LaSi₂Ge₂ (No. 164); GGA-PBEsol; elastic constant C33: 112.1 GPa; elastic constant C44: 63.27 GPa; Drude plasma energy (mean over directions): 5.505 eV; Drude plasma energy (in the basal plane): 5.765 eV; Drude plasma energy (along c): 4.945 eV; resistivity times mean free path, ρλ (mean over directions): 11.49 10⁻¹⁶ Ω m²
calcium thioaluminate (CaAl₂S₄) (No. 82); GGA-PBEsol; elastic constant C33: 29.66 GPa; elastic constant C44: 19.78 GPa; Poisson's ratio (Hill average): 0.260; longitudinal speed of sound in a polycrystal: 4.904 km/s; transverse speed of sound in a polycrystal: 2.792 km/s; elastic Debye temperature: 329.7 K
MgCd2Te3 (P3m1); GGA-PBEsol; elastic constant C33: 63.51 GPa; elastic constant C44: 11.44 GPa; Poisson's ratio (Hill average): 0.350; longitudinal speed of sound in a polycrystal: 3.340 km/s; transverse speed of sound in a polycrystal: 1.604 km/s; elastic Debye temperature: 165.8 K
LaMgBN (No. 129); GGA-PBEsol; elastic constant C33: 257.2 GPa; elastic constant C44: 58.13 GPa; Poisson's ratio (Hill average): 0.259
HfNbC₂ (No. 141); GGA-PBEsol; elastic constant C33: 627.3 GPa; elastic constant C44: 179.8 GPa; Poisson's ratio (Hill average): 0.205; longitudinal speed of sound in a polycrystal: 7.306 km/s; transverse speed of sound in a polycrystal: 4.452 km/s; elastic Debye temperature: 647.3 K
Ga4P3As (P-4m2); GGA-PBEsol; elastic constant C33: 128.6 GPa; elastic constant C44: 63.95 GPa; Poisson's ratio (Hill average): 0.243; Vickers hardness (empirical estimate): 7.634 GPa; longitudinal speed of sound in a polycrystal: 5.763 km/s; transverse speed of sound in a polycrystal: 3.359 km/s
2H-YCuO2 (P63/mmc); LDA; elastic constant C33: 307.8 GPa; elastic constant C44: 12.58 GPa; Poisson's ratio (Hill average): 0.382
barium silicofluoride (BaSiF₆) (No. 166); GGA-PBEsol; elastic constant C33: 133.4 GPa; elastic constant C44: 19.59 GPa; Poisson's ratio (Hill average): 0.303; longitudinal speed of sound in a polycrystal: 4.670 km/s; elastic Debye temperature: 351.9 K
ScAl₂N₃ (No. 119); r²SCAN; elastic constant C33: 260.8 GPa; elastic constant C44: 84.86 GPa; Poisson's ratio (Hill average): 0.319; longitudinal speed of sound in a polycrystal: 9.318 km/s; transverse speed of sound in a polycrystal: 4.806 km/s; elastic Debye temperature: 705.6 K
Zn₂STe (No. 160); GGA-PBEsol; elastic constant C33: 116.1 GPa; elastic constant C44: 23.36 GPa; Poisson's ratio (Hill average): 0.304; longitudinal speed of sound in a polycrystal: 4.351 km/s; transverse speed of sound in a polycrystal: 2.310 km/s; elastic Debye temperature: 268.6 K
LuBS₃ (No. 167); GGA-PBEsol; elastic constant C33: 76.87 GPa; elastic constant C44: 31.52 GPa; Poisson's ratio (Hill average): 0.329; longitudinal speed of sound in a polycrystal: 4.918 km/s; transverse speed of sound in a polycrystal: 2.482 km/s; elastic Debye temperature: 303.2 K
rhodium aluminide (RhAl) (No. 194); GGA-PBEsol; elastic constant C33: 361.5 GPa; elastic constant C44: 61.47 GPa; Drude plasma energy (mean over directions): 6.634 eV; Drude plasma energy (in the basal plane): 5.940 eV; Drude plasma energy (along c): 7.841 eV; resistivity times mean free path, ρλ (mean over directions): 7.447 10⁻¹⁶ Ω m²
AlB2-type yttrium diboride; GGA-PBEsol; elastic constant C33: 349.6 GPa; elastic constant C44: 172.2 GPa; Drude plasma energy (mean over directions): 5.279 eV; Drude plasma energy (in the basal plane): 5.503 eV; Drude plasma energy (along c): 4.798 eV; resistivity times mean free path, ρλ (mean over directions): 11.19 10⁻¹⁶ Ω m²
RbO3Br (R3m); r²SCAN; elastic constant C33: 30.24 GPa; elastic constant C44: 15.96 GPa; Poisson's ratio (Hill average): 0.240; longitudinal speed of sound in a polycrystal: 3.300 km/s; transverse speed of sound in a polycrystal: 1.931 km/s; elastic Debye temperature: 243.8 K
TaAgCo₂ (No. 123); GGA-PBEsol; elastic constant C33: 317.1 GPa; elastic constant C44: 150.2 GPa; Poisson's ratio (Hill average): 0.297; longitudinal speed of sound in a polycrystal: 5.405 km/s; transverse speed of sound in a polycrystal: 2.903 km/s; elastic Debye temperature: 409.4 K
wurtzite boron monophosphide (No. 186); GGA-PBEsol; elastic constant C33: 464.6 GPa; elastic constant C44: 133.7 GPa; Poisson's ratio (Hill average): 0.135; Vickers hardness (empirical estimate): 24.72 GPa; longitudinal speed of sound in a polycrystal: 11.37 km/s; transverse speed of sound in a polycrystal: 7.382 km/s; vs experiment: BP (F-43m): Poisson's ratio 0.19; BP (sphalerite (L.T.), F-43m): microindentation hardness 37 GPa
NbWSi₄ (No. 123); GGA-PBEsol; elastic constant C33: 478.1 GPa; elastic constant C44: 207.5 GPa; Drude plasma energy (mean over directions): 3.742 eV; Drude plasma energy (in the basal plane): 4.288 eV; resistivity times mean free path, ρλ (mean over directions): 21.98 10⁻¹⁶ Ω m²; resistivity times mean free path, ρλ (in the basal plane): 16.89 10⁻¹⁶ Ω m²
2H-silver indium oxide; GGA-PBEsol; elastic constant C33: 316.8 GPa; elastic constant C44: 11.51 GPa; Poisson's ratio (Hill average): 0.382
Ta2VN3 (P-62m); r²SCAN; elastic constant C33: 700.3 GPa; elastic constant C44: 192.6 GPa; Drude plasma energy (mean over directions): 2.899 eV; Drude plasma energy (in the basal plane): 2.878 eV; Drude plasma energy (along c): 2.941 eV; resistivity times mean free path, ρλ (mean over directions): 29.21 10⁻¹⁶ Ω m²
BeSO4 (I-4); GGA-PBEsol; elastic constant C33: 92.32 GPa; elastic constant C44: 33.98 GPa; Poisson's ratio (Hill average): 0.111; longitudinal speed of sound in a polycrystal: 5.572 km/s; transverse speed of sound in a polycrystal: 3.687 km/s; elastic Debye temperature: 526.7 K
Sc₂GaN₃ (No. 139); GGA-PBEsol; elastic constant C33: 369.9 GPa; elastic constant C44: 155.7 GPa; Poisson's ratio (Hill average): 0.220; longitudinal speed of sound in a polycrystal: 8.801 km/s; transverse speed of sound in a polycrystal: 5.275 km/s; elastic Debye temperature: 789.4 K
ilmenite magnesium metatitanate, at 7.5 GPa; GGA-PBEsol; elastic constant C33: 299.4 GPa; elastic constant C44: 93.29 GPa; Poisson's ratio (Hill average): 0.298; longitudinal speed of sound in a polycrystal: 9.082 km/s; transverse speed of sound in a polycrystal: 4.868 km/s; elastic Debye temperature: 756.3 K; vs experiment: MgTiO3 (R-3) at ambient pressure: Debye temperature 687 K (from elastic constants, from the density and sound velocities measured by Liebermann); MgTiO3 (ilmenite structure, R-3) at ambient pressure: longitudinal speed of sound 8.38 km/s (polycrystal), transverse speed of sound 4.49 km/s (polycrystal)
Hf2WCN2 (P3m1); r²SCAN; elastic constant C33: 764.7 GPa; elastic constant C44: 130.1 GPa; Drude plasma energy (mean over directions): 3.830 eV; Drude plasma energy (in the basal plane): 4.538 eV; Drude plasma energy (along c): 1.682 eV; resistivity times mean free path, ρλ (mean over directions): 12.30 10⁻¹⁶ Ω m²
RhCuAl₂ (No. 156); r²SCAN; elastic constant C33: 273.9 GPa; elastic constant C44: 44.67 GPa; Drude plasma energy (mean over directions): 6.427 eV; Drude plasma energy (in the basal plane): 6.409 eV; Drude plasma energy (along c): 6.463 eV; resistivity times mean free path, ρλ (mean over directions): 8.684 10⁻¹⁶ Ω m²